Simulation summary

At the r²SCAN level, CoRuV₂Ge₂ (Pmn2₁) shows a calculated Eg of 0.00 eV.
At the LDA level, a 2D form of Cr₃Se₄ shows a heat of formation of -0.30 eV atom⁻¹.
At the PBEsol level, beta-cobalt shows a crystallographic density Dx of 9.425 g/cm^3, a mean NN distance of 2.449 angstrom, a unit-cell edge length a of 3.463 angstrom and an average Co-site bond length (12 nearest neighbors) of 2.449 angstrom. As measured, Co (Fm-3m) has a density of 8.8 g/cm³ (fcc, 298 K) and a = 3.54 Å (fcc, 300 K).
According to PET-OMat-S+D3(BJ) (machine-learned potential), Hg7S5Se2 (R3m) has a V/N of 26.9 Å3/atom.
At the PBE+D3(BJ) level, Mo2S3Te (P3m1) (+1.5% uniaxial strain along [0001]) shows a calculated Eg of 0.00 eV.
According to HSE06@PBE, Hf3ZrO8 (Amm2) (+2.25% shear strain between [010] and [100]) has a calculated minimum vertical band gap of 6.348 eV.
According to PBEsol, SnHfSr₂O₆ (P4/mmm) has a heat of formation of -2.84 eV atom⁻¹.
At the PBE level, CuPF₄ (R3̄m) shows a heat of formation of -1.30 eV atom⁻¹.
At the PBE level, a 2D form of Fe₂SbCl shows a net magnetic moment μ of 1.26 μB/atom.
At the r²SCAN level, Zr₃SiO₈ (P4̄3m) (+2.4% uniaxial strain along [110]) (remark: doubtful) shows a directional harmonic mean hole mass ⟨1/mh*⟩⁻¹ of 2.882 m₀.
At the PET-MAD-S 1.6 (machine-learned potential) level, ZnHg₂S₂Se (Cm) shows a G_Hill of 18.63 GPa, a Hill Young's modulus EH of 50.39 GPa, a Poisson's ratio (Hill) of 0.352, a polycrystalline P-wave velocity of 3.463 km/s, an isotropic aggregate VS of 1.654 km/s and an elastic-constant Debye temperature TD of 190.0 K.
According to LDA, Ge₂Si₃C₃Sn₂ (R3m) has a V/N of 15.9 Å3/atom.
According to PBEsol, LuCd3 (Fm-3m) (at 3 GPa) has a density of electronic states g(E) within roughly 0.2 eV on either side of the Fermi level of 0.316 states/eV per atom and an average band velocity magnitude at EF of 8.704 10⁵ m/s.
At the PBE+U level, Cd₂PtGdMg₂ (P6̄2m) shows a max. atomic spin moment ms of 6.970 μ_B.
According to PBE, Sn₂ZnCuO₆ (R3) has a crystallographic density Dx of 6.476 g/cm^3, a mean NN distance of 2.065 angstrom, a unit-cell edge length a of 5.371 angstrom, a unit-cell edge length c of 14.24 angstrom and an average Cu-site bond length (6 nearest neighbors) of 2.158 angstrom.
According to PBE+D3(BJ), ordered Ga₀.₂₅Al₀.₇₅N (P4̄3m) has a calculated minimum vertical band gap of 3.473 eV. When Ga0.25Al0.75N (alloy, wurtzite, P63mc) is measured, the band gap is 5.25 eV (film, 300 K, deep-UV photoluminescence).
According to PET-MAD-S 1.6 (machine-learned potential), tin (Fd3̄m) (at 8 GPa) has a V/N of 30.8 Å3/atom. Experiment gives Sn (Fd-3m) at ambient pressure a volume of 34.19 Å³/atom (diffraction).
At the PBE+U level, NiLuP (F4̄3m) shows a G_Hill of 46.51 GPa, a Hill Young's modulus EH of 123.3 GPa, an elastic constant C11 of 199.9 GPa, an elastic constant C12 of 76.55 GPa and an elastic constant C44 of 38.46 GPa.
According to PET-OMAD-S (machine-learned potential), ordered Sc₀.₅In₀.₅N (C2/m) has a G_Hill of 110.1 GPa, a Hill Young's modulus EH of 274.6 GPa, a Poisson's ratio (Hill) of 0.247, a polycrystalline P-wave velocity of 7.067 km/s, an isotropic aggregate VS of 4.098 km/s and an elastic-constant Debye temperature TD of 593.2 K.
At the rev-vdW-DF2 level, Sn₄C₃Ge (P3m1) shows a V/N of 19.0 Å3/atom.
According to PET-OMAD-S (machine-learned potential), CuZr₂Se₄ (Fd3̄m) (-0.5% biaxial strain in the (110) plane) has an E_strain of 0.283 meV/atom and a mean biaxial stress (tension positive) of -0.447 GPa.
According to WC, a 2D form of zirconium diselenide (+6% uniaxial strain in its plane, at right angles to a shortest lattice vector, other dimensions held) has a calculated Eg of 0.48 eV.
According to rVV10, MgGe2WO5 (P3m1) has a V/N of 14.5 Å3/atom.
At the PBEsol level, W₃Ge₂Si₄ (Fmm2) shows a d_max from W to its first coordination shell of 2.704 angstrom.